Simulation summary

r2SCAN run on La2CuZn2 (space group C2/m, #12) finished: volume per atom = 23.2 Å^3/atom
r2SCAN run on Na2HP3O9 (space group P-1) finished: volume per atom = 12.4 Å^3/atom; vs observed: volume = 12.55 Å³/atom (diffraction)
r2SCAN run on Fe12CoGe3 (space group Pm-3m, #221) finished: volume per atom = 12.0 Å^3/atom
r2SCAN run on Ca2RhCuIn (space group Imm2, #44) finished: volume per atom = 22.1 Å^3/atom
r2SCAN run on SrCuZnGa (space group R3m) finished: volume per atom = 21.9 Å^3/atom
r2SCAN run on La3Cu4Ge2 (space group C2/m, #12) finished: volume per atom = 21.7 Å^3/atom
r2SCAN+rVV10 run on Cs2SbBr5 (space group I4mm, #107) finished: volume per atom = 39.1 Å^3/atom
r2SCAN run on Pd3Be (space group Cmcm, #63) finished: volume per atom = 13.1 Å^3/atom
r2SCAN run on Hf2V3Ni (space group R-3m, #166) finished: volume per atom = 15.5 Å^3/atom
r2SCAN+rVV10 run on TcI4 (space group P2/c) finished: volume per atom = 36.2 Å^3/atom
r2SCAN run on MnSe (space group Amm2, #38) finished: volume per atom = 23.8 Å^3/atom; vs observed: MnSe (P63mc): volume = 24.70 Å³/atom (diffraction)
r2SCAN run on Mg3Ag2Sn (space group P4/mmm, #123) finished: volume per atom = 19.9 Å^3/atom
r2SCAN run on La6Mg23Te (space group Fm-3m) finished: volume per atom = 26.4 Å^3/atom
r2SCAN run on MnZn2Ge (space group P4/mmm) finished: volume per atom = 14.6 Å^3/atom
r2SCAN+rVV10 run on Ag3CrSe4 (space group P-43m, #215) finished: volume per atom = 28.8 Å^3/atom
r2SCAN run on Cs2Ac2IrO7 (space group R-3c) finished: volume per atom = 17.6 Å^3/atom
r2SCAN run on L12 ScRh3 finished: volume per atom = 14.8 Å^3/atom; vs observed: volume = 14.93 Å³/atom (diffraction)
r2SCAN run on SrCaIr2 (space group Amm2, #38) finished: volume per atom = 26.3 Å^3/atom
r2SCAN run on Sc3Co (space group P212121, #19) finished: volume per atom = 20.1 Å^3/atom
r2SCAN+U run on V2O4(OH) (space group C2/m, #12) finished: volume per atom = 11.7 Å^3/atom
r2SCAN run on Sr5In3 (space group I4/mcm, #140) finished: volume per atom = 39.8 Å^3/atom; vs observed: volume = 39.25 Å³/atom (diffraction)
r2SCAN run on LaIr3Sn2 (space group P6/mmm, #191) finished: volume per atom = 20.2 Å^3/atom
r2SCAN run on LaMg11Pd (space group C2/m) finished: volume per atom = 22.8 Å^3/atom
r2SCAN run on Tb5Au2Sb (space group I4/mcm, #140) finished: volume per atom = 26.6 Å^3/atom
r2SCAN run on Mg6IrZn12 (space group R-3, #148) finished: volume per atom = 16.4 Å^3/atom
r2SCAN+rVV10 run on Rb2AgSrCl5 (space group Cmc21, #36) finished: volume per atom = 29.2 Å^3/atom
r2SCAN run on BaSrBiMgO6 (space group F-43m) finished: volume per atom = 14.1 Å^3/atom
r2SCAN run on Yb8Si11 (space group Imm2, #44) finished: volume per atom = 20.4 Å^3/atom
r2SCAN run on BaTiGe2O7 (space group C2, #5) finished: volume per atom = 13.4 Å^3/atom
r2SCAN run on K2Ac2Ti3O10 (space group I4/mmm, #139) finished: volume per atom = 13.6 Å^3/atom
r2SCAN run on YMnIrSi2 (space group I-4m2) finished: volume per atom = 16.3 Å^3/atom
r2SCAN run on Ni2Pd5Au5 (space group C2/m) finished: volume per atom = 15.4 Å^3/atom